Within BLYP, InAuSc2 (P4/mmm, No. 123) (under 2 GPa pressure) is found to have a volume of 22 Å³/atom.
Ra2AsI (R-3m, No. 166) was studied in r2SCAN meta-GGA, where its volume equals 46 Å³/atom.
LiO (P42/mnm, No. 136) was studied in r2SCAN+D3(BJ)-ATM, where its volume equals 9 Å³/atom. As measured, LiO (P63/mmc) has a volume of 8.37 Å³/atom (diffraction).
Zr2N2Te (P63/mmc, No. 194) (under 15 GPa pressure) was studied in r2SCAN meta-GGA, where its volume equals 15 Å³/atom.